We ran HSEsol on Ti2SnC MAX phase in P63/mmc and found that its lattice constant a is 3.117 Å and its lattice constant c is 13.660 Å. As measured, it has a = 3.163, c = 13.675 Å.

We ran r2SCAN meta-GGA on PbFeO(BO$_3$) in Pnma and found that its elastic constant C44 is 69.7 GPa and its elastic constant C66 is 44.7 GPa.

We ran DFT (PBEsol) on ulexite (NaCaB$_5$O$_6$(OH)$_6$·5H$_2$O) and found that its elastic constant C33 is 73.1 GPa, its elastic constant C44 is 21.7 GPa and its elastic constant C66 is 19.9 GPa.

When portlandite Ca(OH)$_2$ is calculated with PBEsol, harmonic, on the crystal relaxed again in that, the highest phonon at Γ with LO-TO splitting is 3676 cm⁻¹.

When Lu$_5$Sn$_3$ in P6$_3$/mcm is calculated with HSE06+D3, the volume is 25.2 Å³ per atom.

We ran optB86b-vdW on monoclinic KLuW$_2$O$_8$ and found that its lattice constant a is 10.632 Å, its lattice constant b is 10.261 Å, its lattice constant c is 7.488 Å and its cell angle β is 130.71 degrees. In experiments on KLuW2O8 (C2/c), a = 10.576, b = 10.214, c = 7.487 Å (single crystal, single-crystal X-ray diffraction, on the paper's own axes).

When BiMn$_2$O$_5$ in Pbam is calculated with HSE06 hybrid DFT, the spin moment of Mn is 3.28 μB.

We ran r2SCAN+D4 on FeB-type YNi in Pnma and found that its lattice constant a is 7.156 Å, its lattice constant b is 4.071 Å and its lattice constant c is 5.468 Å. Measurements on it find a = 7.156, b = 4.124, c = 5.515 Å (diffraction, on the paper's own axes).

When delta-YH$_2$ in Fm$\bar{3}$m is calculated with PET-MAD (a learned potential that was trained on r2SCAN), at its own relaxed structure and not DFT's, the formation energy is -0.82 eV per atom. In the lab, it shows a formation enthalpy of -226 kJ/mol.

We ran PBE+D3 on hemimorphite (Zn$_4$Si$_2$O$_7$(OH)$_2$·H$_2$O) and found that its volume is 11.7 Å³ per atom. As measured, Zn4Si2O7(OH)2·H2O (Imm2) has a volume of 11.48 Å³/atom (diffraction).

When monoclinic TlAsSe2 in P21/c, no. 14 is calculated with BLYP (remark: it relaxed far from the starting structure), the lattice constant a is 6.773 Å, the lattice constant b is 29.484 Å, the lattice constant c is 13.952 Å and the cell angle β is 112.80 degrees.

When w-AlN (on the r2SCAN structure) is calculated with r2SCAN with independent particles and r2SCAN's gap, the electronic permittivity is 4.19. In experiments on AlN (P63mc), the electronic permittivity is 4.6.

When B1 KCl is calculated with DFT (PBEsol), the TO phonon at Γ is 138 cm⁻¹. Experiment gives it a zone-centre TO phonon of 149 cm⁻¹ (NaCl structure, 80 K, inelastic neutron scattering).

We ran r2SCAN0 on Ca4GdO(BO3)3 in Cm and found that its volume is 12.4 Å³ per atom. When it is measured, the volume is 12.49 Å³/atom (diffraction).

When Rb$_2$ZrF$_6$ in P$\bar{3}$m1 is calculated with PBE+D3, the volume is 17.8 Å³ per atom. As measured, Rb2ZrF6 (P-3m1) has a volume of 17.60 Å³/atom (diffraction).

When Ca$_3$Cr$_2$Si$_3$O$_{12}$ garnet is calculated with DFT (PBE), the bulk modulus is 143 GPa. In experiments on Ca3Cr2Si3O12 (Ia-3d), the bulk modulus is 162 GPa (uvarovite, garnet, single crystal, 298 K, adiabatic).

When scheelite SrWO4 in I41/a is calculated with SCAN (remark: without LO-TO splitting), the highest zone-center phonon frequency is 943 cm⁻¹. As measured, it has a highest zone-centre phonon of 921 cm⁻¹ (room-temperature Raman scattering).

When WOF4 in P-1 is calculated with r2SCAN meta-GGA, the volume is 14.7 Å³ per atom. As measured, WOF4 (C2/m) has a volume of 14.86 Å³/atom (diffraction).

We ran BEEF-vdW on Cs$_2$HfF$_6$ in P$\bar{3}$m1 and found that its formation energy is -3.61 eV per atom.

When rock-salt SnTe is calculated with HSE06 hybrid DFT (remark: negative for an imaginary frequency, so the structure is unstable in this method), the TO phonon at Γ is -49.3 cm⁻¹. Experiment gives SnTe (Fm-3m) a zone-centre TO phonon of 3.2 meV (rock salt, 4 K).

We ran r2SCANh on ErFeO3 in Pnma (remark: 4f moments left out) and found that its spin moment of Fe is 3.92 μB. Experimentally, it has an ordered moment of 4.6 μB (for Fe, 43 K).

When CsInTe$_2$ in C2/c is calculated with r2SCANh, the lattice constant a is 12.537 Å, the lattice constant b is 12.537 Å, the lattice constant c is 18.273 Å and the cell angle β is 99.86 degrees.

When strontianite (SrCO$_3$) is calculated with PET-OMat (a learned potential that was trained on PBE), at its own relaxed structure and not DFT's, the volume is 13.5 Å³ per atom. In experiments on it, the volume is 12.76 Å³/atom (diffraction).

When rock-salt HfC in Fm-3m is calculated with vdW-DF-cx, the bulk modulus is 253 GPa. When it is measured, the bulk modulus is 241 GPa (298 K).

We ran r2SCAN+D4 on Sr$_2$Si$_5$N$_8$ in Pmn2$_1$ and found that its lattice constant a is 5.694 Å, its lattice constant b is 6.814 Å and its lattice constant c is 9.312 Å.

When Hg$_7$InS$_6$Cl$_5$ in P$\bar{1}$ is calculated with SCAN, the volume is 26.0 Å³ per atom. When Hg7InS6Cl5 (P-1) is measured, the volume is 25.02 Å³/atom (293 K, diffraction).

We ran HSE06 hybrid DFT on Cu2ZnSnS4 in I-4 (on the r2SCAN structure) and found that its theoretical least direct gap is 1.31 eV.

When hexagonal CuSe is calculated with B3LYP, the volume is 21.5 Å³ per atom. In experiments on CuSe (P63/mmc), the volume is 19.31 Å³/atom (diffraction).

We ran r2SCAN0 on B2 TiNi and found that its spin moment of Ti is 0.65 μB and its spin moment of Ni is 1.33 μB.

We ran B3LYP on Mn3B4 in Immm and found that its volume is 8.5 Å³ per atom. In the lab, it shows a volume of 8.24 Å³/atom (diffraction).

When PtHg2 in P4/mmm is calculated with HSEsol, the Debye temperature is 184 K. When it is measured, the Debye temperature is 167 K (tetragonal, from recoil-free fraction, two-phase HgPt + Hg2Pt sample, 199Hg Mössbauer spectroscopy).

We ran vdW-DF3-opt2 on IrAs$_3$ in Im$\bar{3}$ and found that its lattice constant a is 8.545 Å. When it is measured, a = 8.467 Å (skutterudite, 298 K).